Calculated properties

* PdCo3Si2 (P-3m1), at 3 GPa: PBEsol net magnetic moment 0.18 μB per atom
* NiZnO2 (P1): r2SCAN+rVV10 net magnetic moment 0.00 μB per atom
* MnCo$_6$ (Cmcm): vdW-DF-cx (remark: doubtful) net magnetic moment 0.84 μB per atom
* Ti$_3$VO$_8$ (Immm): PBE net magnetic moment 0.08 μB per atom
* LiMn3Fe2O8 (R3m), at 3 GPa: PBEsol net magnetic moment 0.86 μB per atom
* CaNiSi$_2$O$_6$ (C2/c): PBE net magnetic moment 0.20 μB per atom
* MnRu2Si (Fm-3m), on the lattice of MnFe2Si: PBEsol net magnetic moment 0.70 μB per atom
* LiCoV$_3$O$_8$ (C2/m): PBE+U net magnetic moment 0.39 μB per atom
* HgCr$_2$S$_4$ (Fd$\bar{3}$m), [001] axis strained by +1.5%, remaining dimensions unchanged: PBEsol net magnetic moment 0.85 μB per atom [experiment: unstrained HgCr2S4 (spinel, Fd-3m): saturation moment per atom = 0.757 μB (4 K)]
* Ba$_2$MgIrO$_6$ (Fm$\bar{3}$m): SCAN (remark: not the ground state) net magnetic moment 0.00 μB per atom
* CdNiV$_2$O$_6$ (P1): PBE+U net magnetic moment 0.40 μB per atom
* Ti2Cl3I3 (Amm2): HSE03 net magnetic moment 0.00 μB per atom
* Cs$_2$LiMnF$_6$ (Fm$\bar{3}$m): r2SCAN+rVV10 net magnetic moment 0.40 μB per atom
* MnGaB$_3$O$_7$ (Cmme): PBE+U net magnetic moment 0.00 μB per atom
* TiVO4 (Imm2): HSE06 net magnetic moment 0.17 μB per atom
* CdMnSSe (P3m1), spins ferromagnetic: HSE06 net magnetic moment 1.25 μB per atom
* MnFe3 (P4/mmm): PBE net magnetic moment 1.74 μB per atom
* LaFeO$_3$ (R$\bar{3}$c): WC net magnetic moment 0.56 μB per atom [experiment: LaFeO3 (orthorhombic perovskite, Pnma): saturation moment per atom = 0.0088 μB (single crystal, in a saturating field, weak ferromagnetic moment of canted antiferromagnet)]
* CeGa$_2$ (P6/mmm): PBEsol net magnetic moment 0.14 μB per atom [experiment: saturation moment per atom = 0.4667 μB]
* La$_3$TiAl$_2$O$_9$ (P4/mmm), biaxially strained by +3% in the (001) plane, cell otherwise fixed: PBEsol net magnetic moment 0.05 μB per atom
* Y4Mn3ZnO12 (P-1): r2SCAN net magnetic moment 0.55 μB per atom
* Hf$_3$V$_2$Te$_{10}$ (P$\bar{3}$m1): PBE+D3(BJ) net magnetic moment 0.17 μB per atom
* MnCoPdNi (Pmmm), biaxially strained by -3% in the (100) plane, cell otherwise fixed: r2SCAN net magnetic moment 1.66 μB per atom
* LiMn$_2$Te$_4$ (Fd$\bar{3}$m), opposite spins on successive (001) layers: LDA net magnetic moment 0.00 μB per atom
* NaFeO2 (C2/m), +1% biaxial strain in the (100) plane, other dimensions held: LDA+U net magnetic moment 0.00 μB per atom [experiment: unstrained NaFeO2 (R-3m): saturation moment per atom = 1.25 μB (in a saturating field, pulsed-field magnetization to 25 T)]
* CrF$_3$ (R$\bar{3}$c), +1.2% equibiaxial strain in (0001): PBEsol net magnetic moment 0.75 μB per atom
* L10 NiFe (P4/mmm): LDA net magnetic moment 1.52 μB per atom [experiment: Fe0.5Ni0.5 (alloy, Fm-3m): saturation moment per atom = 1.69 μB (experimental value quoted from Swartzendruber et al.)]
* Fe$_3$Ni$_2$ (P4/mmm), biaxially strained by +1.5% in the (100) plane, cell otherwise fixed: PBE net magnetic moment 1.83 μB per atom [experiment: unstrained Fe0.6Ni0.4 (alloy, Fm-3m): saturation moment per atom = 1.78 μB (magnetisation)]
* L12-ordered PtFe$_3$: PBEsol net magnetic moment 2.03 μB per atom [experiment: saturation moment per atom = 2.2 μB (Cu3Au (L1_2) type, ordered, extrapolated to 0 K, magnetization)]
* Cu2Mn5Si4O14 (P-1): r2SCAN net magnetic moment 0.20 μB per atom
* CoPd (R-3m), +1.5% uniaxial strain along [0001]: PBE net magnetic moment 1.08 μB per atom [experiment: unstrained CoPd (alloy, Fm-3m): saturation moment per atom = 1.165 μB (magnetic induction)]
* Zn$_3$CrAlO$_6$ (R3m): r2SCAN net magnetic moment 0.27 μB per atom